DFT results

r2SCAN gives a (11-20)-oriented surface of Sm-type Li (6.1 Å film) a work function of 3.0 eV. Measurements on Li (Im-3m) find a work function of 2.9 eV.
PBE predicts that a 2D slab of Pt<sub>2</sub>S<sub>2</sub>SeTe (space group P3m1) (3 layers) (remark: doubtful) has a work function of 5.3 eV.
PBEsol gives the (10-10) surface of MgPdO2 (space group R-3m) (3.5 Å film) a work function of 4.9 eV.
PBEsol gives a (100)-oriented surface of TiNbO<sub>4</sub> (space group I-4m2) (5.9 Å film) a work function of 4.0 eV.
PBEsol predicts that a (100)-oriented surface of ZrNiGe<sub>2</sub> (space group Pmn2<sub>1</sub>) (7.9 Å film) has a work function of 4.2 eV.
RPBE predicts that a (001)-oriented surface of PdSe<sub>2</sub> (space group Pa-3) (9.4 Å film) has a work function of 4.7 eV. Experimentally, PdSe2 (puckered pentagonal layered, Pbca) has a work function of 4.88 eV (film, 20 layers, Kelvin probe force microscopy).
PBE predicts that a (110)-oriented surface of Co<sub>2</sub>Pd (space group I4/mmm) (5.6 Å film) has a work function of 4.8 eV.
PBEsol predicts that a (100)-oriented surface of RuNiGe<sub>2</sub> (space group P2<sub>1</sub>) (14.1 Å film) has a work function of 4.5 eV.
PBEsol gives the (100) surface of Nb2C (space group Pnma) (21.7 Å film) a work function of 3.3 eV.
PBEsol+D3 predicts that a 2D slab of SbGaSe<sub>2</sub>Te (space group R3m) (3 layers) (remark: doubtful) has a work function of 4.3 eV.
r2SCAN predicts that a (11-20)-oriented surface of theta-TaN (7.3 Å film) has a work function of 4.6 eV. As measured, TaN (phase not stated) has a work function of 4.3 eV (film, approximate, gate metal).
LDA gives a (010)-oriented surface of PdNiSi<sub>2</sub> (space group Pmc2<sub>1</sub>) (17.5 Å film) a work function of 4.5 eV.
r2SCAN predicts that a (001)-oriented surface of ordered Zr<sub>0.2</sub>Ti<sub>0.8</sub>N (space group Immm) (7.6 Å film) has a work function of 2.9 eV.
PBE+D3(BJ) gives a sheet of ScSbSe2Te (space group R3m) (3 layers) (remark: doubtful) a work function of 5.6 eV.
PBEsol predicts that a (11-20)-oriented surface of V<sub>2</sub>CSi (space group R-3m) (5.7 Å film) has a work function of 3.9 eV.
r2SCAN gives a (111)-oriented surface of L12 Au<sub>3</sub>Ag (7.0 Å film) a work function of 5.0 eV.